crystal & symmetry & case & method & remark & result & lab value \\
\hline
Cs$_2$PdF$_3$Cl & Amm2, No. 38 & - & r²SCAN & - & ε$_s$ 5 & - \\
RbNaO & R-3m & - & r²SCAN & doubtful: two programs disagree under PBEsol & cell volume per atom 21 Å³ per atom & - \\
zincblende BeS & F-43m, No. 216 & under biaxial strain of +1% in the (110) plane & WC & - & calculated VBM–CBM gap 2.9 eV & unstrained BeS (F-43m): band gap = 5.5 eV \\
InGa3N3As & Cm & - & LDA & - & DOS near E$_F$ (about ±0.2 eV) 0.060 states/eV per atom & - \\
BaMgAl$_2$Si & Imm2, No. 44 & - & r²SCAN & - & electron-phonon coupling strength λ 0.321; electron mean free path at 300 K 8.981 nm & - \\
Si$_5$GeSn$_4$ & I-4m2, No. 119 & - & PBEsol+D3(BJ) & - & cell volume per atom 25 Å³ per atom & - \\
Li$_2$CaOTe & P4/mmm, No. 123 & - & SevenNet-l3i5 (machine-learned potential) & - & arithmetic mean of the Voigt and Reuss shear moduli 30.47 GPa; Young's modulus E in the Hill approximation 76.39 GPa; elastic stiffness c11 73.50 GPa; elastic stiffness c12 45.74 GPa; elastic stiffness c13 28.47 GPa; elastic stiffness c33 114.7 GPa & - \\
Ba$_2$Ag$_2$S$_2$Se & C2/m, No. 12 & - & r²SCAN & - & E$_f$ -1.4 eV atom⁻¹ & - \\
SnTe & P3m1, No. 156 & - & rev-vdW-DF2 & - & cell volume per atom 35 Å³ per atom & SnTe (Fm-3m): volume = 31.45 Å³/atom (diffraction) \\
breithauptite (NiSb) & - & - & HSE06 & - & DOS near E$_F$ (about ±0.2 eV) 0.295 states/eV per atom; mean Fermi velocity ⟨v$_F$⟩ 9.158 10⁵ m/s & - \\
Mo$_2$Co$_3$Cu & P-6m2, No. 187 & - & AM05 & - & net magnetization 0.3 μ_B/atom & - \\
LiAgAl2 & P4/mmm & on the lattice of PdAgAl2 & r²SCAN & - & basal-plane ρλ 11.83 10⁻¹⁶ Ω m²; ρ$_0$ × λ (∥ c) 9.462 10⁻¹⁶ Ω m² & - \\
In & I4/mmm, No. 139 & [001] axis strained uniaxially by +2% & GGA-PBEsol & - & basal-plane ρλ 7.527 10⁻¹⁶ Ω m²; ρ$_0$ × λ (∥ c) 7.065 10⁻¹⁶ Ω m² & - \\
InAl$_3$Ga$_3$P$_4$Sb$_3$ & Cm, No. 8 & - & r²SCAN & - & cell volume per atom 24 Å³ per atom & - \\
Sc$_7$InO$_{12}$ & Pm, No. 6 & - & HSE06 & - & calculated E$_g$^dir 4.305 eV & - \\
LaMoO$_4$ & C2/c, No. 15 & - & r²SCAN & - & bulk modulus B 127 GPa & - \\